DFT results

Ca1 Li1 N1 [Pnma, no. 62], +2% biaxial strain parallel to (001) by GGA-PBEsol => unit cell dimension a 8.581 angstrom, lattice parameter b 3.702 angstrom, lattice constant c 5.408 angstrom, density ρ 2.359 g cm⁻³, average nearest-neighbor distance 2.205 angstrom, smallest first-neighbour distance of lithium 2.089 angstrom [experimental value: Ca1 Li1 N1 (Pnma): a = 8.471, b = 3.676, c = 5.537 Å (single crystal, single-crystal diffraction, on the paper's own axes)]
Mg1 Mn1 Te2 [Cm, no. 8] by MACE-MPA-0 (machine-learned potential) => ΔEf -0.53 eV/atom
Cd1 Hg1 S3 Zn1 [P3m1, no. 156] by GGA-PBEsol => calculated minimum direct band gap 0.345 eV
Ba3SnTi2O9 [Amm2] by rigid-ion Morse (force field) (remark: doubtful) => lowest optical-branch frequency at the BZ center (negative for an imaginary mode) 95.90 1/cm
Hf4 N5 Ti1 [C2/m, no. 12], [010]–[001] shear strain: +3% by GGA-PBEsol => average nearest-neighbor distance 2.183 angstrom, smallest first-neighbour distance of hafnium 2.183 angstrom, longest Hf–X distance (X = first-shell neighbor) 2.276 angstrom
Al1 La1 O3 [Imma, no. 74], [100]–[010] shear strain: +2.25% by GGA-PBEsol => average nearest-neighbor distance 2.013 angstrom, smallest first-neighbour distance of oxygen 1.897 angstrom, longest O–X distance (X = first-shell neighbor) 1.904 angstrom
cubic CuIr2S4, -3% biaxial strain parallel to (001) by GGA-PBEsol (remark: doubtful) => DOS within ~0.4 eV of EF 0.480 states/eV per atom
zinc-blende SiC, -0.5% biaxial strain parallel to (001) by GW (G0W0 from PBE) => calculated band gap Eg 2.18 eV [experimental value: unstrained SiC (3C, F-43m): band gap = 2.2 eV (298 K)]
galena (PbS) [Fm-3m], -0.5% biaxial strain in the (001) plane by GW (G0W0 from PBE) => calculated band gap Eg 0.79 eV [experimental value: unstrained PbS (Fm-3m): band gap = 0.41 eV (powder, diffuse reflectance)]
SnSi2O6 [C2], -3% uniaxial strain along [100] by GGA-PBEsol => unit cell dimension a 8.925 angstrom, lattice parameter b 4.893 angstrom, lattice constant c 5.738 angstrom, density ρ 3.590 g cm⁻³, average nearest-neighbor distance 1.661 angstrom, smallest first-neighbour distance of oxygen 1.622 angstrom
Ag5 Cl2 P1 S4 [Amm2, no. 38] by PET-MAD-S 1.6 (machine-learned potential) => ΔEf -0.42 eV/atom
orthorhombic TiNiSi [Pnma], -1% biaxial strain in the (010) plane by SevenNet-l3i5 (machine-learned potential) => energy difference ΔE with respect to the unstrained lattice 1.530 meV per atom, avg. in-plane stress (+ = tension) -1.887 GPa
Ga2 Ge4 O11 [P-1, no. 2] by r²SCAN+D3(BJ) => density ρ 4.180 g cm⁻³, average nearest-neighbor distance 1.749 angstrom, unit cell dimension a 5.408 angstrom, lattice parameter b 5.436 angstrom, lattice constant c 9.453 angstrom, average nearest-neighbor distance at the 5-coordinate Ga site 1.912 angstrom
L10 MnAl by GGA-PBEsol => average volume per atom 12.7 A^3/atom
C2 Si1 Ti1 [P63mc, no. 186] by GGA-PBEsol => unit cell dimension a 3.226 angstrom, lattice constant c 10.29 angstrom, density ρ 3.580 g cm⁻³, average nearest-neighbor distance 1.916 angstrom
Ir1 Pt6 Rh1 [P-6m2, no. 187], -3.6% biaxial strain parallel to (0001) by r²SCAN => unit cell dimension a 5.267 angstrom, lattice constant c 4.820 angstrom, density ρ 21.01 g cm⁻³, average nearest-neighbor distance 2.626 angstrom, smallest first-neighbour distance of rhodium 2.634 angstrom, longest Rh–X distance (X = first-shell neighbor) 2.848 angstrom
Ca2 O1 S1 [P4/mmm, no. 123] by GGA-PBEsol => calculated band gap Eg 2.19 eV
LaGdB8C4 [I4/mmm] by PET-OMat-S (machine-learned potential) => K0 210 GPa
AlB5N6 [Amm2] by GFN1-xTB (tight binding) (remark: doubtful: it relaxed to a cell whose proportions differ from the given one's by over 8%) => average volume per atom 10.9 A^3/atom
PtNi3Si8 [Cmmm] by rev-vdW-DF2 => calculated band gap Eg 0.00 eV
GeSi2N4 [Pm], +2% biaxial strain in the (001) plane by vdW-DF-cx => electron effective mass m* 0.42 m_0
Ca2PbHf3O9 [P4/mmm] by GGA-PBE => ΔEf -3.03 eV/atom
Al1 Bi2 O6 Ti1 [P4/mmm, no. 123], under 1.5 GPa pressure by GGA-PBE => DOS within ~0.2 eV of EF 0.292 states/eV per atom
AlBN2 [P-6m2], at 4 GPa by DFT-LDA => hole eff. mass (directional harmonic avg.) 1.670 m_0
Ni2 Si1 Te1 Y2 [R3m, no. 160] by DFT-LDA => average volume per atom 18.8 A^3/atom
Ge1 Hf1 O12 Si4 [C2, no. 5] by GGA-PBEsol (remark: doubtful) => longest O–X distance (X = first-shell neighbor) 1.762 angstrom
HfZrC2 [Imma] by LAK (remark: doubtful: it includes the strain energy of another functional's geometry) => total-energy difference E − E(ordered R-3m) 1.334 meV per atom
C1 Li4 O6 Ti1 [C2, no. 5] by r²SCAN => average volume per atom 9.9 A^3/atom
Ag1 Li1 O1 [C2/c, no. 15], under 2.5 GPa pressure by GGA-PBEsol => calculated minimum direct band gap 0.930 eV
P2 S6 Sn1, two-dimensional structure, strained +4% along both in-plane axes by GGA-PBE => ionization potential 6.51 eV
SnScSbS4 [I-4m2] by PET-OMAD-S (machine-learned potential) => ΔEf -0.84 eV/atom
Cd1 Hg2 S3 [P3m1, no. 156] by DFT-LDA => average volume per atom 24.8 A^3/atom